First-principles data

formula, symmetry, system, measured, theory, volume [Å³/atom]
CoO4Rh2, Fd-3m, -1.5% biaxial strain in the (001) plane, -, PBE, 11
HfSi4Ti2W, Pm, +1% biaxial strain in the (010) plane, -, r2SCAN, 15
CoFe2Ni, Fm-3m, at 6 GPa, -, EAM (force field), 11
Ru2TaTi, P4/mmm, -, -, SevenNet-l3i5 (machine-learned potential), 15
ZrNi, P4/nmm, at 7.5 GPa, ZrNi (Cmcm) at ambient pressure: volume 16.65 Å³/atom (diffraction), PBEsol, 15
Au2InPd, P4/mmm, -, -, LDA, 17
ordered AlTe0.5Se0.5, R3m, -, -, PBE+D3(BJ), 27
Ga4GeTe7, P-3m1, -, -, LDA, 26
AlCuPt2, P4/mmm, -1% biaxial strain in the (100) plane, -, PBE, 14
wurtzite AsGa, P63mc, -, AsGa (F-43m): volume 22.59 Å³/atom (diffraction), GFN1-xTB (tight binding), 24
RuWCN, P-6m2, at 3 GPa, -, PBEsol, 10
InGaSb2, P3m1, -3.6% biaxial strain in the (10-10) plane, -, LDA, 29
L12 Fe3Ni, -, +0.5% uniaxial strain along [001], -, MACE-MPA-0 (machine-learned potential), 12
GeMnO3 ilmenite, -, -, GeMnO3 (Pbca): volume 12.20 Å³/atom (diffraction), PBEsol, 10
BaO6SrTi2, Fm-3m, -, -, PBEsol, 12
C15 HfZn2, Fd-3m, -, volume 16.34 Å³/atom (diffraction), PBEsol, 16